Calculated properties

According to GGA-PBEsol, cubic Pd1 Pt1 Tl1 Zr1 (F-43m) has a density of states within about 0.2 eV of the Fermi level of 0.622 states/eV per atom and a mean Fermi velocity of 4.527 10⁵ m/s.
According to GGA-PBEsol, orthorhombic Pd6 Ti1 Y1 (Pmm2) has a density of states within about 0.2 eV of the Fermi level of 0.394 states/eV per atom, a shear modulus (Hill average) of 55.85 GPa, a Young's modulus (Hill average) of 150.6 GPa, a Poisson's ratio (Hill average) of 0.349, a longitudinal speed of sound in a polycrystal of 4.848 km/s and a transverse speed of sound in a polycrystal of 2.337 km/s.
At the LDA (VWN) level, IrAl2 (Fm-3m) shows a density of states within about 0.2 eV of the Fermi level of 0.417 states/eV per atom and a mean Fermi velocity of 8.478 10⁵ m/s.
At the vdW-DF-cx level, tetragonal Ag3 Nb1 (P4/nmm) (uniaxial strain ε = -1.5% along [001]) shows a density of states within about 0.2 eV of the Fermi level of 0.454 states/eV per atom.
At the AM05 level, cubic Ir1 Ti7 (Fm-3m) shows a density of states within about 0.2 eV of the Fermi level of 1.848 states/eV per atom.
According to LDA, monoclinic Al1 Ni1 (C2/m) ((001) biaxial strain, ε_∥ = +3%, ε_⊥ = 0) has a density of states within about 0.2 eV of the Fermi level of 0.454 states/eV per atom.
At the LAK level, orthorhombic Au2 Cu3 Pd3 (Cmmm) shows a density of states within about 0.2 eV of the Fermi level of 0.363 states/eV per atom.
At the r²SCAN level, Ag3Cu4 (I4/mmm) (-3% biaxial strain in the (001) plane) shows a density of states within about 0.2 eV of the Fermi level of 0.282 states/eV per atom, an energy relative to the unstrained cell of 2.683 meV/atom and a mean in-plane stress, positive in tension of -0.708 GPa.
According to SCAN, NiAs-type BeTe (pressurized to 20 GPa) has a density of states within about 0.2 eV of the Fermi level of 0.151 states/eV per atom and a mean Fermi velocity of 7.661 10⁵ m/s.
At the LDA level, orthorhombic C2 Ge1 Mn4 Sc2 Si1 (Amm2) shows a density of states within about 0.2 eV of the Fermi level of 0.554 states/eV per atom, a spin polarisation near the Fermi level of 1.10 % and a largest spin moment on one atom of 1.642 μB.
Experiment gives Nb2AlC (P63/mmc) a shear modulus of 117 GPa (polycrystal, ultrasonic speeds of sound) and a Young's modulus of 294 GPa (ceramic). According to GGA-PBEsol, Nb2AlC MAX phase (P63/mmc) has a density of states within about 0.2 eV of the Fermi level of 0.396 states/eV per atom, a shear modulus (Hill average) of 121.6 GPa, a Young's modulus (Hill average) of 298.6 GPa, an elastic constant C11 of 328.1 GPa, an elastic constant C12 of 98.04 GPa and an elastic constant C13 of 121.8 GPa.
According to OFR2, BaRh3Zn2 (P6/mmm) (-3.6% biaxial strain in the (0001) plane) (remark: doubtful: the average over energy may be far from the value at the Fermi level itself, and can even change the other way) has a density of states within about 0.2 eV of the Fermi level of 1.111 states/eV per atom.
At the GGA-PBEsol level, TiNbNi2Zn2 (P-3m1) (+1.5% biaxial strain in the (0001) plane, other dimensions held) shows a density of states within about 0.2 eV of the Fermi level of 0.484 states/eV per atom, an energy relative to the unstrained cell of 6.496 meV/atom and a mean in-plane stress, positive in tension of 5.996 GPa.
According to GGA-PBEsol, monoclinic Ge2 Ir1 Ni3 Si2 (Pm) (uniaxial strain ε = -2.4% along [001]) has a density of states within about 0.2 eV of the Fermi level of 0.299 states/eV per atom, an energy relative to the unstrained cell of 3.805 meV/atom and a uniaxial stress, positive in tension of -3.709 GPa.
At the OFR2 level, MnP-type NiSi (Pnma) (+3.6% shear strain between [001] and [100]) shows a density of states within about 0.2 eV of the Fermi level of 0.276 states/eV per atom, an energy relative to the unstrained cell of 6.948 meV/atom and a shear stress of 5.173 GPa.
At the r²SCAN level, trigonal C5 Nb1 Si3 Ti1 (P3m1) (uniaxial strain ε = -1% along [0001]) shows a density of states within about 0.2 eV of the Fermi level of 0.301 states/eV per atom, an energy relative to the unstrained cell of 1.361 meV/atom and a uniaxial stress, positive in tension of -3.417 GPa.
At the GGA-PBEsol level, tetragonal Hf8 Zn1 (I4/mmm) shows a density of states within about 0.2 eV of the Fermi level of 1.044 states/eV per atom.
At the HSE level, Sc2Pd3Au4 (C2/m) shows a density of states within about 0.2 eV of the Fermi level of 0.393 states/eV per atom.
According to LDA, FeMnPt3Ni (P4mm) (at 6 GPa) (remark: not the ground state) has a density of states within about 0.2 eV of the Fermi level of 1.306 states/eV per atom, a spin polarisation near the Fermi level of 23.72 %, a largest spin moment on one atom of 2.608 μB and an orbital moment of the most magnetic element of 0.093 μB.
According to r²SCAN, Ta3CoPd2Ge3 (Amm2) has a density of states within about 0.2 eV of the Fermi level of 0.671 states/eV per atom.
At the GGA-PBEsol level, Nb (biaxial ε_∥ = +1.6%, (110) plane) shows a density of states within about 0.2 eV of the Fermi level of 1.514 states/eV per atom, a mean Fermi velocity of 5.564 10⁵ m/s, an energy relative to the unstrained cell of 3.059 meV/atom and a mean in-plane stress, positive in tension of 1.458 GPa.
At the MGGAC level, monoclinic As3 Mo1 P1 Re1 (Cm) shows a density of states within about 0.2 eV of the Fermi level of 0.403 states/eV per atom.
According to GAM, orthorhombic La1 Sn1 Zr2 (Cmcm) has a density of states within about 0.2 eV of the Fermi level of 1.238 states/eV per atom.
At the rev-vdW-DF2 level, monoclinic Cr2 Nb1 S1 Se5 (Cm) (uniaxial strain ε = -0.5% along [010]) shows a density of states within about 0.2 eV of the Fermi level of 0.478 states/eV per atom, a spin polarisation near the Fermi level of 28.77 %, a largest spin moment on one atom of 2.475 μB, an energy relative to the unstrained cell of 0.238 meV/atom and a uniaxial stress, positive in tension of -0.508 GPa.
At the r²SCAN level, tetragonal Co1 Ni4 Si3 Y2 (P-4m2) (uniaxial strain ε = +2% along [100]) shows a density of states within about 0.2 eV of the Fermi level of 0.639 states/eV per atom, a spin polarisation near the Fermi level of -11.17 %, a largest spin moment on one atom of 1.943 μB, an energy relative to the unstrained cell of 3.473 meV/atom and a uniaxial stress, positive in tension of 3.806 GPa.
At the r2SCAN+rVV10 level, trigonal Ir1 Ni1 Pt1 (P3m1) (in the unit cell of PtCoNi) shows a density of states within about 0.2 eV of the Fermi level of 1.469 states/eV per atom.
According to AM05, trigonal Ag1 Au1 In2 Pd2 (P3m1) ((0001) biaxial strain, ε_∥ = +3%, ε_⊥ = 0) has a density of states within about 0.2 eV of the Fermi level of 0.398 states/eV per atom.
According to GGA-PBEsol, rhombohedral Co3 Cu1 W2 (R-3m) (in the unit cell of Nb2Co3Cu) has a density of states within about 0.2 eV of the Fermi level of 1.391 states/eV per atom, a spin polarisation near the Fermi level of -21.07 %, a shear modulus (Hill average) of 115.3 GPa, a Young's modulus (Hill average) of 295.2 GPa, an elastic constant C11 of 395.1 GPa and an elastic constant C12 of 150.3 GPa.
According to HISS, cubic Ba4 Pt1 (Pm-3m) (biaxial ε_∥ = -0.75%, (001) plane) has a density of states within about 0.2 eV of the Fermi level of 0.750 states/eV per atom, an energy relative to the unstrained cell of 0.699 meV/atom and a mean in-plane stress, positive in tension of -0.257 GPa.
According to HSE, rhombohedral Au4 Nb1 (R-3m) has a density of states within about 0.2 eV of the Fermi level of 0.364 states/eV per atom.
At the GGA-PBEsol level, orthorhombic Cu1 Ga2 Zn1 (Cmcm) (biaxial ε_∥ = -3%, (010) plane) shows a density of states within about 0.2 eV of the Fermi level of 0.270 states/eV per atom, an energy relative to the unstrained cell of 12.02 meV/atom and a mean in-plane stress, positive in tension of -3.905 GPa.
At the HSEsol level, monoclinic C4 Mo1 Nb2 Ta1 (Cm) shows a density of states within about 0.2 eV of the Fermi level of 0.191 states/eV per atom.